DFT results

1. tetragonal ordered AgAl0.5Ga0.5Se2 in I-4: PBEsol+SOC calculated band gap 0.64 eV
2. tetragonal BiNiPd6 in P4/mmm, +2% strain along [001], no Poisson relaxation: HSE06 calculated band gap 0.00 eV
3. rhombohedral AlInTe6Zn3 in R3: evGW0@PBEsol calculated band gap 2.10 eV
4. orthorhombic C6H2Br2N2O in P2_12_12_1, P = 1 GPa: HSE12s calculated band gap 2.58 eV
5. hexagonal manganese diboride in P6/mmm: MS0 calculated band gap 0.00 eV; vs observed: band gap 0 eV (a metal, no gap)
6. tetragonal cobalt digermanide in I4/mcm: HSE06 calculated band gap 0.00 eV; vs observed: CoGe2 (phase not stated): band gap 0 eV (metallic, no gap)
7. monoclinic ordered GaSe0.25S0.75 in Pm: HSE06+D3 calculated band gap 2.43 eV
8. monoclinic indium niobate in P2/c, uniaxial strain ∥ [100]: +0.8%: PBEsol calculated band gap 3.19 eV
9. tetragonal CrRaS2 in P4/nmm, treated as non-magnetic: HSE06 calculated band gap 0.00 eV
10. MnFeGe in Pmmn: PBEsol+SOC calculated band gap 0.00 eV
11. B6NP5 in Pmm2, +3% biaxial strain in the (001) plane, other dimensions held: LDA calculated band gap 0.81 eV
12. Hf4Ir in Ibam, on the lattice of Hf4Co: r2SCAN calculated band gap 0.00 eV
13. trigonal Pt3S5Se5Sn2 in P3m1: sX-LDA calculated band gap 0.33 eV
14. trigonal AgH6IrLi2 in P-3m1, ε_biax = +1% in the (0001) plane: HSE06 calculated band gap 3.18 eV
15. orthorhombic Ga2MgPt4Ti in Amm2: PBEsol+DMFT calculated band gap 0.00 eV
16. monoclinic MnSe5Ta in P2_1/m, uniaxial strain ∥ [010]: +1.5%: rVV10 (remark: not the ground state) calculated band gap 0.00 eV
17. chalcopyrite ZnGeP2 in I-42d, -1.5% biaxial strain in the (110) plane: revM06 calculated band gap 3.11 eV; vs observed: unstrained ZnGeP2 (chalcopyrite, I-42d): band gap 2.2 eV (0 K, direct)
18. tetragonal Co5FeGa2 in I4/mmm: PBEsol+DMFT calculated band gap 0.00 eV
19. tetragonal ordered Zr0.5Ti0.5Ir2Cu in P4/mmm, P = 2 GPa: SOGGA calculated band gap 0.00 eV
20. triclinic C14H16N2Se6 in P-1, P = 4 GPa: rVV10 calculated band gap 0.72 eV
21. hexagonal Re3Se6TaTe2 in P-6m2: LDA calculated band gap 0.00 eV
22. orthorhombic BInLi2S4 in Aem2: r2SCAN0 calculated band gap 4.28 eV
23. corundum-type Mg4O9Ta2, P-3c1 atomic arrangement with 50% mixed pairs: HSE06@PBE calculated band gap 6.18 eV
24. FePd3Au in Cmcm: PBEsol calculated band gap 0.00 eV
25. Cu2ZnGaTe4 in Aem2: HSE06 calculated band gap 0.00 eV
26. rhombohedral CoSiTa in R-3m: HISS+SOC calculated band gap 0.67 eV
27. TiAu4 in I4/m, +3% uniaxial strain along [110]: HSE06 calculated band gap 0.00 eV
28. monoclinic ordered Ge0.5Sn0.5Te0.25S0.25Se0.5 in Cm, P = 1 GPa: vdW-DF-C09 calculated band gap 0.34 eV
29. Sb2STe2 in P2/m, +1% uniaxial strain along [010]: HSE06+D3 calculated band gap 0.45 eV
30. ZrSn2PtSe8 in P2/m, at 1 GPa: LDA (remark: doubtful: the gap is so narrow that the bands may be crossed or inverted) calculated band gap 0.11 eV
31. MgCu2-type Zn2Zr: WC calculated band gap 0.00 eV; vs observed: band gap 0 eV (a metal, no gap)
32. tetragonal CoCuPt4Ru2 in P4/mmm, ε_biax = -0.5% in the (001) plane: HSE06 calculated band gap 0.00 eV